Computed values

Q: What does r²SCAN give for TiIr (space group P4/mmm)?
A: The lattice parameter a is 2.929 Å, the unit-cell edge length c is 3.466 Å, the mass per unit volume is 13.41 g/cm^3, the average distance from each atom to its closest neighbor is 2.700 Å and the mean bond length at the Ir site for 12-fold coordination is 2.777 Å.
As measured, TiIr (P4/mmm) has a = 2.948, c = 3.499 Å (diffraction).

Task: estimate the HISS result for the (010) surface of InAl2B2As5 (space group Cm) (5.6 Å film).
Answer: calculated E_g^dir 0.944 eV